First-principles data

Calculations on yttrium niobate (space group #46) with r²SCAN+U yield a net moment of 0.00 μB/atom.

Calculations on BiCdO2I (space group #63) with hybrid DFT (HSE06) yield an energy of formation of -0.98 eV/atom.

Calculations on SrN2 (space group Pa-3) with DFT (PBE) yield a density of 3.67 g/cm³, an energy above competing phases of 167 meV/atom and a cohesive energy of 4.38 eV/atom.

Experiment gives Cs4SiTe4 (P-43n) a volume of 47.64 Å³/atom (293 K, diffraction). Calculations on Cs4SiTe4 (space group #121) with DFT (PBE) yield a volume of 69.4 Å³/atom.

Calculations on GdCo2Ni4Si4 (space group #38) with DFT (r2SCAN) yield a largest atomic moment of 7.04 μB, a magnetisation of 0.68 T, a size of the spin polarisation at Fermi level of 15 % and a lead of parallel spins over the best other order of 11 meV per magnetic atom.

Calculations on RbPd2F5 (space group #74) with DFT (r2SCAN) yield an energy to give off F2 of 4.23 eV per molecule and a mass that the first step gives off as F2 of 9.7 %.

Calculations on TlCuTe2 (space group #122) with DFT (r2SCAN) yield a volume of 31.5 Å³/atom.

Calculations on Ni2VO4 (space group Fd-3m) with DFT (r2SCAN) yield an energy of formation of -1.80 eV/atom.

With DFT (r2SCAN), we obtain for europium(II) phosphate (space group #164) a net moment of 1.62 μB/atom.

Calculations on CsAg2Sb (space group I41/amd) with hybrid DFT (HSE06) yield a calculated least direct gap of 1.39 eV.

Calculations on Na2CuBP2 (space group #72) with r²SCAN+rVV10 yield a volume of 15.5 Å³/atom.

Calculations on Mn6SiBC2 (space group #51) with DFT (r2SCAN) yield an energy of formation of -0.18 eV/atom.

With r²SCAN+rVV10, we obtain for Rb2AuRhBr6 (space group #225) a calculated band gap of 0.00 eV.

With r²SCAN+U+rVV10, we obtain for Ba2MnSbO6 (space group I4/mmm) an energy of formation of -2.53 eV/atom.

With G0W0 from HSE06, we obtain for KTlH4 (space group #88) (start: HSE06) a least direct gap by G0W0 from HSE06 of 5.95 eV and an excess of the least direct gap over the band gap by G0W0 from HSE06 of 0.44 eV.

When Cu(NO3)2 (Pmn21) is measured, the volume is 12.92 Å³/atom (diffraction). With r²SCAN+rVV10, we obtain for copper(II) nitrate (space group #64) a volume of 15.7 Å³/atom.

With DFT (PBE), we obtain for CsYbCl3 (space group #74) a volume of 32.8 Å³/atom.

With HSEsol, we obtain for CsCaBi (space group #194) an energy of formation of -0.64 eV/atom.

Calculations on aragonite-type samarium borate with DFT (PBE) (remark: 4f moments left out) yield a net moment of 0.00 μB/atom.

Calculations on Zr4As5S3 (space group #99) with DFT (PBE) yield a density of 6.16 g/cm³, an energy above competing phases of 62 meV/atom, a cohesive energy of 5.13 eV/atom and a states at Fermi level of 0.35 per eV per atom.

In experiments on CuAl (C2/m), the density is 5.31 g/cm³ (η). With DFT (r2SCAN), we obtain for eta2-CuAl (space group #12) a density of 5.49 g/cm³, an energy above competing phases of -13 meV/atom, a cohesive energy of 3.98 eV/atom and a states at Fermi level of 0.19 per eV per atom.

With HSEsol, we obtain for KAlS2 (space group #36) a calculated band gap of 3.40 eV.

With DFT (r2SCAN), we obtain for Na2Li3AuSb2 (space group #194) (no spin) an energy of formation of -0.56 eV/atom.

With DFT (r2SCAN), we obtain for Cs2TiCl4 (space group #63) a net moment of 0.00 μB/atom.